Formula; Symmetry; Case; Method; Remark; Result; lab value
MnNbZn₄; No. 216; -; TASK; -; magnetic moment 0.07 μB/atom; -
Sc2Ru6C; Fm-3m; -; PET-MAD-S 1.6 (machine-learned potential); -; "elastic constant C11 153.6 GPa; elastic constant C12 236.7 GPa; elastic constant C44 82.30 GPa"; -
tetragonal yttrium orthoniobate; -; at 4 GPa; DFT (PBEsol); -; volume 11.8 Å³/atom; YNbO4 (C2/c) at ambient pressure: volume 12.36 Å³/atom (diffraction)
C₁₀H₈As₃O₆Nb; No. 5; -; r2SCAN+D3(BJ); -; "density 2.374 g/cm³; mean distance to the nearest neighbour 1.296 Å; lattice constant a 10.10 Å; lattice constant b 14.93 Å; lattice constant c 6.480 Å; β of the conventional cell 129.1 °"; -
ordered Rh₅Sn₀.₅Ge₂.₅; No. 6; ε_biax = -1.5% in the (001) plane; r2SCAN meta-GGA; -; volume 14.3 Å³/atom; -
ordered Ga₀.₆₂₅Al₀.₃₇₅Te₀.₁₂₅Se₀.₈₇₅; No. 156; -; SCAN; -; hole mass (harmonic mean over directions) 0.267 m_e; -
NiGeO₂; No. 1; -; PET-OMat-S (machine-learned potential); -; lowest optical phonon at the zone centre (negative if imaginary) 123.1 cm⁻¹; -
delafossite CuAlO2; R-3m; -1% uniaxial strain along [0001]; r2SCAN meta-GGA; -; volume 9.8 Å³/atom; unstrained CuAlO2 (R-3m): volume 10.04 Å³/atom (diffraction)
monoclinic WO3; P21/c; +1% biaxial strain in the (010) plane; HSE06 hybrid DFT; -; theoretical smallest direct gap 2.559 eV; unstrained WO3 (P21/c): smallest direct gap 3.5 eV (direct optical gap, photoelectrochemical)
C20H16Cl4Cu4P4; P-1; -; rVV10; -; formation energy -0.12 eV/atom; -
Hf₅Al₂N₃; No. 166; -0.5% strain applied along the [112̄0] axis; PET-MAD-S 1.6 (machine-learned potential); -; volume 14.8 Å³/atom; -
Li₁₂As₂BiP; No. 44; -; PBEsol+D3(BJ); -; theoretical smallest direct gap 1.182 eV; -
Y₄AlBi₅; No. 87; -; PET-OMAD-S (machine-learned potential); without LO-TO splitting; highest zone-center phonon 158 cm-1; -
ordered Ta₁.₅Nb₀.₅WRu; No. 25; -; HSE12s; -; volume 16.1 Å³/atom; -
Ba₂RuCoO₆; No. 225; -; DFT-LDA; -; theoretical band gap 0.00 eV; -
Sr₂LaFe₃O₉; No. 164; ε_biax = -0.5% in the (0001) plane; DFT (PBEsol); -; volume 10.9 Å³/atom; -